{"compound": "LiMgBN2", "space_group": "I-4m2", "system": "(100) surface, 7.6 Å film", "method": "HSEsol", "calculated Eg (direct) [eV]": 3.634}
{"compound": "Ga4BP5", "space_group": "R3m", "system": "(11-20) surface, 3.7 Å film", "method": "DFT (LDA)", "calculated Eg (direct) [eV]": 1.780}
{"compound": "MgBi2O6", "space_group": "P42/mnm", "system": "(001) surface, 19.6 Å film", "experiment": "bulk MgBi2O6 (trirutile, P42/mnm): band gap = 1.61 eV", "method": "hybrid DFT (HSE06)", "calculated Eg (direct) [eV]": 1.522}
{"compound": "(10-10) Pb5SnS4Se2 surface", "space_group": "P-3m1", "system": "10.9 Å thick", "method": "vdW-DF-cx", "calculated Eg (direct) [eV]": 0.723}
{"compound": "(110) RhAsS surface", "space_group": "P2_13", "system": "8.1 Å thick", "method": "HSEsol", "calculated Eg (direct) [eV]": 0.554}
{"compound": "In2Al2PSb3", "space_group": "Cm", "system": "(010) surface, 10.9 Å film", "method": "BEEF-vdW", "calculated Eg (direct) [eV]": 0.991}
{"compound": "(100) CsRb2MgBr5 surface", "space_group": "Immm", "system": "10.5 Å thick", "method": "HISS", "calculated Eg (direct) [eV]": 4.968}
{"compound": "GaAl4N5", "space_group": "Immm", "system": "(001) surface, 7.2 Å film", "method": "HISS", "calculated Eg (direct) [eV]": 2.409}
{"compound": "ZrSe2", "space_group": "P-6m2", "system": "2D sheet, 5-layer stack", "experiment": "bulk ZrSe2 (P-3m1): smallest direct gap = 1.61 eV", "method": "HSE06+D3", "calculated Eg (direct) [eV]": 1.807}
{"compound": "(001) GeO2 surface", "space_group": "C2/m", "system": "10.5 Å thick", "experiment": "bulk GeO2 (rutile, P42/mnm): band gap = 4.6 eV (single crystal, spectroscopic ellipsometry)", "method": "HISS", "calculated Eg (direct) [eV]": 5.815}
{"compound": "(100) Ca2Zr3O8 surface", "space_group": "C2/m", "system": "10.5 Å thick", "method": "DFT (LDA)", "calculated Eg (direct) [eV]": 3.892}
{"compound": "LaSO", "space_group": "Cmce", "method": "DFT (PBEsol)", "calculated Eg (direct) [eV]": 1.938}
{"compound": "Mg2RuH6", "space_group": "Fm-3m", "system": "(111) surface, 15.2 Å film", "method": "hybrid DFT (HSE06)", "calculated Eg (direct) [eV]": 4.492}
{"compound": "(11-20) RbPtO6I surface", "space_group": "P312", "system": "10.4 Å thick", "method": "hybrid DFT (HSE06)", "calculated Eg (direct) [eV]": 2.288}
{"compound": "CuAlTe2", "space_group": "Pm", "system": "2D sheet, 1L", "experiment": "bulk CuAlTe2 (I-42d): band gap = 2.06 eV", "method": "HISS", "calculated Eg (direct) [eV]": 2.366}
{"compound": "YTlGeBr6", "space_group": "P312", "system": "(11-20) surface, 10.8 Å film", "method": "hybrid DFT (HSE06)", "calculated Eg (direct) [eV]": 4.099}
{"compound": "AgInTiS3", "space_group": "Cmcm", "method": "r2SCAN+D3(BJ)-ATM", "remark": "doubtful: the gap is so narrow that the bands may be crossed or inverted", "calculated Eg (direct) [eV]": 0.039}
{"compound": "(11-20) NaBeP surface", "space_group": "P6_3/mmc", "system": "3.7 Å thick", "method": "hybrid DFT (HSE06)", "calculated Eg (direct) [eV]": 2.715}
{"compound": "(100) Cu2SiTe3 surface", "space_group": "Imm2", "system": "4.2 Å thick", "method": "hybrid DFT (HSE06)", "calculated Eg (direct) [eV]": 1.511}
{"compound": "(11-20) Cs2KI3 surface", "space_group": "P-3m1", "system": "5.2 Å thick", "method": "DFT (PBEsol)", "calculated Eg (direct) [eV]": 3.863}
{"compound": "CuHgSI", "space_group": "Pna21", "system": "(100) surface, 10.6 Å film", "method": "hybrid DFT (HSE06)", "calculated Eg (direct) [eV]": 2.209}
{"compound": "IrAsTe", "space_group": "P21/c", "method": "hybrid DFT (HSE06)", "calculated Eg (direct) [eV]": 1.268}
{"compound": "(11-20) Zn4S3Te surface", "space_group": "R3m", "system": "9.8 Å thick", "method": "hybrid DFT (HSE06)", "calculated Eg (direct) [eV]": 2.497}
{"compound": "(11-20) Li2BaCaP2 surface", "space_group": "P-3m1", "system": "8.8 Å thick", "method": "sX-LDA", "calculated Eg (direct) [eV]": 1.244}